DFT results

defect chalcopyrite mercury gallium sulfide (#82) / r²SCAN / calculated VBM–CBM gap 2.03 eV [measured: band gap = 2.84 eV (single crystal, photoelectric measurements)]
zircon-type ytterbium vanadate / HSE06 / calculated VBM–CBM gap 4.51 eV [measured: band gap = 3.79 eV (optical absorption)]
lanthanum calcium oxoborate (#8) / B3LYP / calculated VBM–CBM gap 6.27 eV
Ta2Tl4S11 (#2), using the r2SCAN-rVV10 relaxed structure / LC-ωPBE / calculated VBM–CBM gap 6.74 eV
hexagonal yttrium monoaluminate (#194), structure relaxed at the r²SCAN level / HSE06 with spin-orbit coupling / calculated VBM–CBM gap 5.35 eV
AuTeI (#14), using the r2SCAN-rVV10 relaxed structure / HSE06 / calculated VBM–CBM gap 1.38 eV [measured: optical gap = 0.9 eV (approximate value, spectral reflectance)]
Zn2MoO7Te (#4) / r²SCAN+D4 / calculated VBM–CBM gap 3.78 eV
mcconnellite (copper(I) chromite) / r²SCAN+U / calculated VBM–CBM gap 2.03 eV [measured: band gap = 3.2 eV]
monazite-type strontium selenate, structure relaxed at the r²SCAN level / G0W0 from HSE06 / calculated VBM–CBM gap 7.83 eV
strontianite (SrCO3) (Pnma) / r²SCAN / calculated VBM–CBM gap 5.12 eV
xenotime terbium(III) phosphate / r²SCAN+D4 (remark: 4f levels left out) / calculated VBM–CBM gap 6.72 eV
tetragonal lead(II) titanate (#99), structure relaxed at the r²SCAN level / r²SCANh / calculated VBM–CBM gap 2.89 eV